DFT results

Within PBEsol, ordered In0.5Ga0.5Sb0.5As0.5 in Pmm2 is found to have a mean atomic volume of 28.9 Å3/atom.

Within PET-MAD-S 1.6+D3(BJ) (machine-learned potential), cubic Sr2CaWO6 (external pressure of 6 GPa) is found to have a mean atomic volume of 13.4 Å3/atom. In the lab, Sr2CaWO6 (P21/c) at ambient pressure shows a volume of 13.84 Å³/atom (293 K, diffraction).